Computed values

[DFT-PBEsol] rhombohedral Pb2Cd3STe4 in R3m, fixed Cd3Hg2STe4 cell: lowest optical phonon at the zone centre (negative if imaginary) = -30.37 cm⁻¹
[hybrid DFT (HSE06)] Y2HfN3 in P-3m1: computed band gap = 0.00 eV
[optB86b-vdW] tetragonal In4GeS3 in I4/mmm: density of states within about 0.2 eV of the Fermi level = 0.259 states/eV per atom
[rVV10] triclinic ordered Hf0.5Zr0.5S0.5SeTe0.5 in P1: formation energy = -1.26 eV per atom
[DFT (r2SCAN)] rhombohedral SnCuAu2 in R3m, -1.5% biaxial strain in (10-10), no Poisson relaxation: density of states within about 0.2 eV of the Fermi level = 0.320 states/eV per atom, mean Fermi velocity = 10.48 10⁵ m/s, energy relative to the unstrained cell = 6.292 meV/atom, mean in-plane stress, positive in tension = -3.604 GPa
[HSEsol] MnCuSe2 in P-4m2: net magnetic moment = 1.00 μB per atom
[DFT (r2SCAN)] orthorhombic HfTaSi in Fmmm: volume = 17.1 Å³ per atom
[GFN1-xTB (tight binding)] tetragonal B4P2AsSb in P-4m2: transverse speed of sound in a polycrystal = 4.931 km/s, elastic Debye temperature = 683.0 K
[DFT (LDA)] trigonal CuLaMgP2 in P3m1, (11-20) biaxial strain, ε = -2.4%: volume = 18.9 Å³ per atom
[r2SCAN+D3(BJ)] monoclinic ordered In0.5Ga0.5As0.75P0.25 in C2: energy of mixing from InGaP2 and InGaAs2 in the I-42d structure = 2.899 meV/atom
[optB88-vdW] SrZnAl2O5 in C2: hole mass (harmonic mean over directions) = 2.286 m_e
[DFT-PBEsol] orthorhombic ordered Ta2W0.5Mo0.5Ru in Amm2 (remark: without LO-TO splitting): highest zone-center phonon frequency = 245 cm⁻¹
[SevenNet-0 (machine-learned potential)] RbCsZn2P2 in P-3m1: formation energy = -0.44 eV per atom
[DD-RSH-CAM] Ca4PCl5 in C2/m: computed band gap = 3.99 eV
[DFT (r2SCAN)] monoclinic ordered PbZnS0.5Te1.5 in Pm: density = 6.580 g/cm³, mean distance to the nearest neighbour = 2.655 Å, lattice constant a = 7.354 Å, lattice constant b = 4.252 Å, lattice constant c = 7.748 Å, β of the conventional cell = 90.39 °
[MS0] orthorhombic Al2CuRu in Cmme: volume = 13.1 Å³ per atom
[hybrid DFT (HSE06)] cubic SnFeMn2 in F-43m: formation energy = 0.17 eV per atom
[PET-OMat-S (machine-learned potential)] Ni2CuAl in I4/mmm, +1% biaxial strain in the (001) plane, other dimensions held: energy relative to the unstrained cell = 2.551 meV/atom, mean in-plane stress, positive in tension = 3.434 GPa
[SG4] hexagonal Zn6CuZr2 in P6/mmm: lowest optical phonon at the zone centre (negative if imaginary) = 64.39 cm⁻¹
[TPSSh] monoclinic KCsSe in C2/m, fixed CsTlSe cell: computed band gap = 2.27 eV
[DFT-PBEsol] rhombohedral ordered Mg0.4Zn0.6Se in R3m: elastic constant C33 = 103.3 GPa, elastic constant C44 = 16.05 GPa, Poisson's ratio (Hill average) = 0.336, longitudinal speed of sound in a polycrystal = 4.354 km/s, transverse speed of sound in a polycrystal = 2.165 km/s, elastic Debye temperature = 251.4 K
[DFT-PBEsol] orthorhombic AgYSrS3 in Cmcm: computed band gap = 1.60 eV
[DFT (r2SCAN)] tetragonal Cu2RhMg in I-4m2, fixed MgAgCu2 cell: resistivity from phonons at 300 K (in the basal plane) = 14.65 μΩ cm, resistivity from phonons at 300 K (along c) = 12.00 μΩ cm, electron-phonon coupling constant λ = 0.285, electrons' mean free path at 300 K = 8.454 nm
[PET-MAD-S 1.6 (machine-learned potential)] K2Al2Po3Te in Fmm2: volume = 34.5 Å³ per atom
[DFT-PBEsol] monoclinic ordered W0.5Mo0.5Si0.5Ge1.5 in Cm: formation energy = -0.22 eV per atom
[PET-OMAD-S (machine-learned potential)] hcp rhodium in P63/mmc, external pressure of 8 GPa: volume = 13.1 Å³ per atom [experiment: Rh (Fm-3m) at ambient pressure: volume = 13.75 Å³/atom (diffraction)]
[Stillinger-Weber (force field)] monoclinic ordered Cd0.25Zn0.75Se0.5Te0.5 in Pm, (010) biaxial strain, ε = -3.6%: volume = 25.7 Å³ per atom
[PET-OMat-S (machine-learned potential)] hexagonal IrTiGe in P-6m2, under uniaxial strain of -0.75% in the [0001] direction (remark: without LO-TO splitting): highest zone-center phonon frequency = 256 cm⁻¹
[r2SCAN+rVV10] 1T-palladium ditelluride: volume = 24.5 Å³ per atom [experiment: volume = 23.90 Å³/atom (113 K, diffraction)]
[DFT (r2SCAN)] ZrCuSn in P63/mmc: density = 8.135 g/cm³, mean distance to the nearest neighbour = 2.729 Å, lattice constant a = 4.455 Å, lattice constant c = 6.496 Å, shortest distance from Sn to another atom = 2.572 Å
[HSEsol+SOC] rhombohedral ordered In0.625Al0.375As in R3m: computed band gap = 0.87 eV
[r2SCAN+SOC] YAuIn5 in P4/mmm: formation energy = -0.38 eV per atom